Computed values

According to PBEsol, Os<sub>2</sub>Co<sub>3</sub>Ge (P-3m1) (on the lattice of Fe2Co3Ge) has a total magnetic moment per atom of 0.0 μ_B/atom.
At the TASK level, CuMnS<sub>2</sub> (P6<sub>3</sub>/mmc) shows a total magnetic moment per atom of 1.0 μ_B/atom.
According to PBEsol, MnTiF<sub>6</sub> (P-1) has a total magnetic moment per atom of 0.0 μ_B/atom.
According to MS1, YFeB (P4/nmm) (+2% biaxial strain in the (001) plane) (remark: doubtful: it relaxed to a cell whose proportions differ from the given one's by over 8%) has a total magnetic moment per atom of 0.5 μ_B/atom.
At the LDA level, Fe<sub>3</sub>GaTl<sub>2</sub> (P4/mmm) (remark: doubtful) shows a total magnetic moment per atom of 1.0 μ_B/atom.
At the optB88-vdW level, Ti2Cu3 (I4/mmm) (-1% biaxial strain in the (001) plane) shows a total magnetic moment per atom of 0.2 μ_B/atom.
At the HSEsol level, CaSc2FeO6 (R-3) shows a total magnetic moment per atom of 0.2 μ_B/atom.
At the r2SCAN level, tetragonal Hf6 P2 Ti1 Zr1 (P4/mmm, No. 123) shows a total magnetic moment per atom of 0.2 μ_B/atom.
At the PBEsol+SOC level, EuMgBi<sub>2</sub> (I4/mmm) shows a total magnetic moment per atom of 1.7 μ_B/atom.
According to PBEsol+SOC, MnCo2Tl3 (P4/mmm) has a total magnetic moment per atom of 0.8 μ_B/atom.
According to PBEsol, Mn<sub>2</sub>Co<sub>3</sub>Sn (P-3m1) (on the lattice of Mn2Co3Ge) has a total magnetic moment per atom of 1.5 μ_B/atom.
According to PBEsol, RuFe3Zn4 (P4/mmm) has a total magnetic moment per atom of 0.9 μ_B/atom.
According to r²SCAN-L, MnCu2Ga (P4/mmm) (remark: not the ground state; doubtful: it relaxed to a cell whose proportions differ from the given one's by over 8%) has a total magnetic moment per atom of 0.8 μ_B/atom.
At the AM05 level, CoNiAg<sub>2</sub> (P-6m2) shows a total magnetic moment per atom of 0.5 μ_B/atom.
According to WC, CrRh<sub>3</sub> (Pm-3m) (+3.6% uniaxial strain along [111]) has a total magnetic moment per atom of 0.3 μ_B/atom.
At the r2SCAN level, WNi<sub>7</sub> (Fm-3m) (+2.4% uniaxial strain along [111]) (remark: doubtful) shows a total magnetic moment per atom of 0.2 μ_B/atom.
According to HSE06, LaMoO<sub>4</sub> (I4<sub>1</sub>/a) has a total magnetic moment per atom of 0.2 μ_B/atom.
According to PBEsol, Co<sub>7</sub>AgCuSn<sub>3</sub> (Imm2) has a total magnetic moment per atom of 0.7 μ_B/atom.
According to rVV10, TiVPt<sub>2</sub>Se<sub>8</sub> (P2/m) has a total magnetic moment per atom of 0.1 μ_B/atom.
According to MS-B86bl, Ir<sub>4</sub>Co<sub>5</sub>Ni (P-6m2) has a total magnetic moment per atom of 1.0 μ_B/atom.
Experimentally, unstrained FeNi (alloy, Fm-3m) has a saturation moment per atom of 1.64 μB (magnetic induction). According to PBEsol+SOC, L10 FeNi (P4/mmm) (-1.2% uniaxial strain along [001]) has a total magnetic moment per atom of 1.6 μ_B/atom.
At the PBEsol level, Mn<sub>4</sub>FePd<sub>3</sub> (Pmmm) (on the lattice of Mn4FeNi3) shows a total magnetic moment per atom of 1.9 μ_B/atom.
At the PBEsol level, BaSrCo<sub>4</sub>O<sub>8</sub> (P-3) shows a total magnetic moment per atom of 0.0 μ_B/atom.
At the MGGAC level, Mn<sub>3</sub>GeSn<sub>2</sub> (P6/mmm) (spins alternating (0001) planes) shows a total magnetic moment per atom of 0.0 μ_B/atom.